Simulation summary

lacunar spinel AlV$_{4}$S$_{8}$ (F$\bar{4}$3m) by MS2 → a 9.811 Å; vs experimental value: a = 9.688 Å (single crystal, single-crystal X-ray diffraction)
rock-salt LiCl (Fm-3m) by PET-OMat, harmonic, on a structure that the potential relaxed and DFT didn't → TO phonon frequency at Γ 170 cm^-1; vs experimental value: zone-centre TO phonon 191 cm⁻¹ (table mostly at 300 K)
Bi3FeMo2O12 (C2/c) by r2SCANh → spin magnetic moment μ$_{S}$ on the iron atom 3.84 μ_B
bcc metallic lithium by GGA-PBE → a 3.435 Å; vs experimental value: a = 3.5 Å (bcc, 298 K)
CaFeSi2O6 (C2/c) by HSE06 → bulk modulus B$_{0}$ 108 GPa; vs experimental value: bulk modulus 117 GPa (monoclinic clinopyroxene, single crystal, 300 K, single-crystal XRD in diamond anvil cell)
beta-pyrochlore CsOs$_{2}$O$_{6}$ by vdW-DF3-opt2 → longitudinal sound speed 5.79 km/s, transverse sound velocity 3.36 km/s, Debye characteristic temperature 453 K; vs experimental value: Debye temperature 232 K (β-pyrochlore)
Ba2ZnWO6 (Fm-3m) by HSE06 (remark: of the electrons alone, at long wavelengths) → index of refraction 2.08, optical anisotropy Δn 0.000
Cs$_{3}$Nb$_{2}$AsSe$_{11}$ (Cc) by r2SCAN+D4 → V/N 32.0 Å³/atom; vs experimental value: volume 31.08 Å³/atom (diffraction)
niobium tin carbide MAX phase by BLYP → V/N 16.8 Å³/atom
kotoite-type nickel orthoborate, at the r2SCAN geometry by HSE06 (remark: on the structure from r²SCAN, of the electrons alone, at long wavelengths) → index of refraction 1.90, optical anisotropy Δn 0.0558
hcp thallium metal by BLYP → C$_{33}$ 32.2 GPa, C$_{44}$ 5.4 GPa, C$_{66}$ 1.5 GPa; vs experimental value: C33 52.91 GPa (alpha, hcp, single crystal, 295 K, adiabatic), C44 7.2 GPa (hexagonal, single crystal, 298 K), C66 2.7 GPa (hexagonal, single crystal, 298 K)
SrMg$_{3}$SiN$_{4}$ (I4$_{1}$/a) by LAK → theoretical minimum direct band gap 3.73 eV